| compound | symmetry | method | V/N [Å³/atom] | experimental value |
|---|---|---|---|---|
| alpha-quartz GeO2 | - | r²SCAN | 13.6 | volume 13.53 Å³/atom (diffraction) |
| Sc2NbMoC3H | R3m | r²SCAN | 11.4 | - |
| CaPdO3 | Pnma | r²SCAN | 11.4 | - |
| Be2GeO4 | I-42d | GGA-PBEsol | 8.7 | - |
| Na3CuTa4O12 | Pm | r²SCAN | 11.5 | - |
| Sc5HfN5 | C2/m | r²SCAN | 12.5 | - |
| La3Ti4O12 | Pnma | r²SCAN | 12.3 | - |
| Ta2Si | P63/mmc | r²SCAN | 16.7 | - |
| Nd2PtAl3 | R-3m | r²SCAN | 20.4 | - |
| SrPbCdO4 | Pmc21 | r²SCAN | 14.2 | - |
| Y4RuAs3 | Pm-3m | r²SCAN | 24.4 | - |
| Ta2Cr3Ge | Cmcm | r²SCAN | 13.9 | - |
| Sc2TiV5Mo4B8C4 | Cmmm | r²SCAN | 10.2 | - |
| V4N | P3121 | r²SCAN | 11.8 | - |
| Ti2AlN | R-3m | r²SCAN | 13.2 | - |
| ScHf3N4 | Pm-3m | r²SCAN | 11.5 | - |
| MgZr3O | Pm-3m | r²SCAN | 18.3 | - |
| Ti2WIn | Fm-3m | r²SCAN | 17.1 | - |
| Sc4VCr7B8C4 | Amm2 | r²SCAN | 9.7 | - |
| Ca2HfSnO6 | P21/c | r²SCAN | 12.5 | - |
| ordered CaGe0.75Si0.25 | Pm | r²SCAN | 24.4 | - |
| TaOs4Al3 | Im-3m | r²SCAN | 14.2 | - |
| V2CrFe | Fm-3m | r²SCAN | 12.7 | - |
| Al13Ti3O21 | P-3 | r²SCAN | 8.9 | - |